First-principles data

rock-salt YN (#225) was studied in GGA-PBEsol (remark: without LO-TO splitting), where its highest phonon wavenumber at q = 0 (without LO–TO splitting) equals 185 1/cm. NbMoSi4 (#12) (under an applied pressure of 1.5 GPa) was studied in HSE (remark: without LO-TO splitting), where its highest phonon wavenumber at q = 0 (without LO–TO splitting) equals 414 1/cm. BaSrCa2Ge2 (#31) (in the BaSrCa2Sn2 lattice) was studied in r²SCAN (remark: without LO-TO splitting), where its highest phonon wavenumber at q = 0 (without LO–TO splitting) equals 164 1/cm. Within SevenNet-l3i5 (machine-learned potential), LiRbK2OI2 (#107) (remark: without LO-TO splitting) is found to have a highest phonon wavenumber at q = 0 (without LO–TO splitting) of 699 1/cm. CdZn3SeTe3 (R3m) was studied in PET-OMAD-S (machine-learned potential) (remark: without LO-TO splitting), where its highest phonon wavenumber at q = 0 (without LO–TO splitting) equals 218 1/cm. Within GGA-PBEsol, SnSi5C6 (#25) (remark: without LO-TO splitting) is found to have a highest phonon wavenumber at q = 0 (without LO–TO splitting) of 880 1/cm. Au2CoSnS4 (I-42m) was studied in PET-OMat-S (machine-learned potential) (remark: without LO-TO splitting), where its highest phonon wavenumber at q = 0 (without LO–TO splitting) equals 289 1/cm. Nb10CoRh (C2/m) (+1.5% biaxial strain in the (100) plane) was studied in PET-OMat-S (machine-learned potential) (remark: without LO-TO splitting), where its highest phonon wavenumber at q = 0 (without LO–TO splitting) equals 236 1/cm. Within PET-OMat-S (machine-learned potential), Cs2GeCl5Br (I4mm) (remark: without LO-TO splitting) is found to have a highest phonon wavenumber at q = 0 (without LO–TO splitting) of 280 1/cm. ordered Ta0.5Nb0.5N (#25) was studied in GGA-PBEsol (remark: without LO-TO splitting), where its highest phonon wavenumber at q = 0 (without LO–TO splitting) equals 595 1/cm. ordered Cd0.5Hg0.5S (#122) (+1.5% (100) biaxial strain) was studied in r²SCAN (remark: without LO-TO splitting), where its highest phonon wavenumber at q = 0 (without LO–TO splitting) equals 280 1/cm. K2CaCdP2 (P-4m2) was studied in r²SCAN (remark: without LO-TO splitting), where its highest phonon wavenumber at q = 0 (without LO–TO splitting) equals 293 1/cm. Within HISS, Sc3As2S (Immm) (remark: without LO-TO splitting) is found to have a highest phonon wavenumber at q = 0 (without LO–TO splitting) of 286 1/cm. Pb3Sn3S2Se4 (#164) (under uniaxial strain of +1.5% in the [1-100] direction) was studied in r²SCAN (remark: without LO-TO splitting), where its highest phonon wavenumber at q = 0 (without LO–TO splitting) equals 226 1/cm. NbCoGa2 (P4/mmm) was studied in r²SCAN (remark: without LO-TO splitting), where its highest phonon wavenumber at q = 0 (without LO–TO splitting) equals 253 1/cm. Within HSE06+D3, AsF3 (Ama2) (remark: without LO-TO splitting) is found to have a highest phonon wavenumber at q = 0 (without LO–TO splitting) of 704 1/cm. When SrO (Fm-3m) is measured, the highest zone-centre phonon is 227 cm⁻¹ (infrared dielectric response). zinc-blende SrO was studied in r²SCAN (remark: without LO-TO splitting), where its highest phonon wavenumber at q = 0 (without LO–TO splitting) equals 325 1/cm. Within PET-OMat-S (machine-learned potential), Be2Zn2STe3 (#6) (remark: without LO-TO splitting) is found to have a highest phonon wavenumber at q = 0 (without LO–TO splitting) of 507 1/cm. Within r2SCAN+D3(BJ)-ATM, Zn2ScAl3O8 (#166) (remark: without LO-TO splitting) is found to have a highest phonon wavenumber at q = 0 (without LO–TO splitting) of 737 1/cm. Within SevenNet-l3i5 (machine-learned potential), VSi2 (#70) ((100)-plane biaxial strain: -1.5%, cell clamped out of plane) (remark: without LO-TO splitting) is found to have a highest phonon wavenumber at q = 0 (without LO–TO splitting) of 470 1/cm. Mg2PbSnTe4 (#10) was studied in GGA-PBEsol (remark: without LO-TO splitting), where its highest phonon wavenumber at q = 0 (without LO–TO splitting) equals 199 1/cm. ordered NbAs0.25P0.75 (#5) ((001)-plane biaxial strain: +1.5%, cell clamped out of plane) was studied in GGA-PBEsol (remark: without LO-TO splitting), where its highest phonon wavenumber at q = 0 (without LO–TO splitting) equals 384 1/cm. Within r²SCAN, Y2TeH4 (#166) (remark: without LO-TO splitting) is found to have a highest phonon wavenumber at q = 0 (without LO–TO splitting) of 1133 1/cm. Ba2SiAl (#160) was studied in HISS (remark: without LO-TO splitting), where its highest phonon wavenumber at q = 0 (without LO–TO splitting) equals 420 1/cm.